DFT results

According to HISS, BiSn4Au2Ni6Sb (space group P1, No. 1) has a calculated band gap of 0.0 eV.

At the PBEsol level, a (101)-oriented slab of tantalum diarsenide (TaAs2) (around 10 angstroms thick, outermost arsenic swapped out for phosphorus) shows a calculated band gap of 0.0 eV.

At the vdW-DF-C09 level, the (001) Y2LaMg2 surface (space group Cmcm, No. 63) (slab thickness = 8.2 Å) shows a calculated band gap of 0.0 eV.

According to MS-B86bl, the (10-10) surface of LaRuZn (space group P-62m) (6.0 Å film) has a calculated band gap of 0.0 eV.

According to r2SCAN, the (010) Cd5Se3Te2 surface (space group R3m, No. 160) (slab thickness = 6.6 Å) has a calculated band gap of 1.8 eV. In experiments on CdSe0.6Te0.4 (hexagonal, P63mc), the band gap is 1.55 eV (film, optical absorption).

According to HLE17, Pd3Pt2Fe4 (space group C2/m, No. 12) has a calculated band gap of 0.0 eV.

According to PBEsol, the (10-11) CaLi4Sb2 surface (space group R-3m, No. 166) (slab thickness = 7.9 Å) has a calculated band gap of 0.6 eV.

According to HSE06, the (100) SnCs2BrI3 surface (space group Immm, No. 71) (slab thickness = 11.5 Å) has a calculated band gap of 1.8 eV.

According to HSE06, the (11-20) RhCoF6 surface (space group R-3, No. 148) (slab thickness = 7.4 Å) has a calculated band gap of 1.7 eV.

According to WC, Fe4Si5Ge3 (space group C2, No. 5) (remark: doubtful: the gap is so narrow that the bands may be crossed or inverted) has a calculated band gap of 0.1 eV.

According to revTPSS, pyrite-type GeN2 (space group Pa-3) has a calculated band gap of 2.7 eV.

According to MS0, the (010) Ta2Zr4C5 surface (space group C2/m, No. 12) (slab thickness = 9.7 Å) has a calculated band gap of 0.0 eV.

According to r2SCAN, the (110) Sc3Y2 surface (space group I4/mmm, No. 139) (slab thickness = 7.1 Å) has a calculated band gap of 0.0 eV.

At the MVS level, the (11-20) CuCs5Sb2 surface (space group R-3m, No. 166) (slab thickness = 9.5 Å) shows a calculated band gap of 0.7 eV.

According to PBEsol+SOC, a (010)-oriented slab of CN (around 11 angstroms thick, outermost carbon swapped out for germanium) has a calculated band gap of 0.0 eV.

At the HSE06@PBE level, CdMg5O6 (space group Cm) shows a calculated band gap of 3.7 eV.

At the HSE06 level, the (101) In4Pd4Mg5 surface (space group I4/m, No. 87) (slab thickness = 9.9 Å) shows a calculated band gap of 0.0 eV.

According to HISS, the (11-20) AlIn2N3 surface (space group P-3m1, No. 164) (slab thickness = 7.9 Å) has a calculated band gap of 0.4 eV.

According to LDA, a 2D sheet of CrHfS2Te2 (space group P2/m, No. 10) (2-layer stack) has a calculated band gap of 0.0 eV.

At the PBEsol level, the (11-20) ZrLaSbO6 surface (space group P312, No. 149) (slab thickness = 8.1 Å) shows a calculated band gap of 2.6 eV.

At the DD-RSH-CAM level, Li2Ta5NbO16 (space group Pc) shows a calculated band gap of 6.2 eV.

At the HSE06 level, KIBr2 (space group R-3m, No. 166) shows a calculated band gap of 2.9 eV.

According to r2SCAN+D3(BJ), TeSe3O8 (space group Pm, No. 6) (remark: doubtful: two programs disagree under rev-vdW-DF2) has a calculated band gap of 3.9 eV.

At the PBEsol level, a (100)-oriented slab of GaPd2Sr2 (about 10 Å thick, orientation given in the ordered crystal's axes, with europium in place of the outermost strontium) shows a calculated band gap of 0.0 eV.